Computed values

Ba$_2$Si$_3$Ge(010) surface [Imm2, no. 44], thickness t = 4.7 Å by PBE (remark: doubtful: it includes the strain energy of another functional's geometry) -> surface formation energy 0.65 J m-2
ZrO$_2$ [Pca2$_1$, no. 29] by PET-OMat-S (machine-learned potential) -> atomic volume 11.6 A^3/atom [expt.: volume = 11.28 Å³/atom (diffraction)]
SnPb$_4$Se$_5$ [R-3m, no. 166] by SevenNet-l3i5 (machine-learned potential) -> atomic volume 29.6 A^3/atom
SnVS$_4$ [C2/m, no. 12] by PBE+D3(BJ) -> electronic density of states near the Fermi level (within about 0.2 eV) 0.436 states/eV per atom, spin polarisation of the electronic states near the Fermi level 57.84 %, largest local spin magnetic moment μ$_{spin}$ 0.775 μB
Cd2PCl [P3m1], (11-20) surface, 4.3 Å film by SCAN -> computed bandgap energy 2.18 eV
fluorite CdF$_2$(111) surface, thickness t = 6.2 Å by WC -> computed bandgap energy 3.22 eV [expt.: bulk CdF2 (cubic fluorite, Fm-3m): band gap = 8.0 eV]
PbSi2Ge3 [Cm] by PBE -> electronic density of states near the Fermi level (within about 0.4 eV) 0.098 states/eV per atom
hexagonal close-packed Ni(10-10) surface, thickness t = 6.4 Å by r2SCAN+rVV10 (remark: doubtful: it includes the strain energy of another functional's geometry) -> surface formation energy 2.47 J m-2 [expt.: Ni (Fm-3m): mean surface energy = 1.86 J/m² (in ultra high vacuum or helium)]
Sc$_2$CN(110) surface [P4/mmm, no. 123], thickness t = 9.2 Å by r²SCAN -> electronic density of states near the Fermi level (within about 0.2 eV) 0.483 states/eV per atom
MgHg2S3 [P3m1], (11-20) surface, 8.2 Å film by r²SCAN -> ionization energy 6.11 eV
1T-HfS$_2$ [P-3m1, no. 164] by LDA -> computed E$_g$^dir 1.552 eV
WCu$_2$P$_2$Cl$_2$ [Fmm2, no. 42], 2D sheet, layer count 1 by SevenNet-0+D3(BJ) (machine-learned potential) -> cleavage energy E$_{cl}$ 0.44 J m-2
Ge$_6$Si [C2/m, no. 12], As atom occupying a Ge lattice site (site 3 of 6), 1-in-36 replacement by r²SCAN -> energy of substitution 0.70 eV
NbWS$_3$Te [P3m1, no. 156], neutral S vacancy (site 2 of 3), 24-atom host supercell by PBE+D3(BJ) -> average outward displacement of the defect's nearest neighbors -0.035 Å, maximum displacement of a host atom from its unrelaxed position 0.038 Å
gamma-CuI(110) surface [F-43m, no. 216], thickness t = 10.6 Å by HSE06+D3(BJ) -> computed bandgap energy 2.94 eV [expt.: bulk CuI (γ, F-43m): band gap = 3.1 eV (direct)]
Cu$_2$Ru$_4$Ta$_3$Ti$_3$(10-10) surface [P-3m1, no. 164], thickness t = 11.4 Å by PBEsol -> vacuum work function 4.02 eV
Cd2SSe [R3m], (11-20) surface, 8.6 Å film by HSE06 -> computed bandgap energy 2.42 eV
TiBaTe$_3$ [P6$_3$/mmc, no. 194] by r²SCAN -> computed bandgap energy 0.00 eV
YNiRh4 [Cmmm] by PBE -> enthalpy of formation -0.32 eV atom⁻¹
Al$_2$SeS, 2D sheet by PBE -> electron affinity 3.96 eV
GaAl5N6 [P31m], (10-10) surface, 9.4 Å film by WC -> electron affinity 2.97 eV
Rb2ClI [P4/mmm], (110) surface, 5.8 Å film by PBEsol -> computed bandgap energy 3.79 eV
zinc-blende InSb [F-43m], (110) surface, 9.2 Å film by PBEsol -> average nearest-neighbour interatomic distance 2.804 Å, distance between the top and bottom atomic planes of the slab 7.538 Å, closest atom–atom distance 2.792 Å
AlKF$_4$(100) surface [I-4m2, no. 119], thickness t = 11.0 Å by PBE+D3(BJ) -> ionization energy 8.61 eV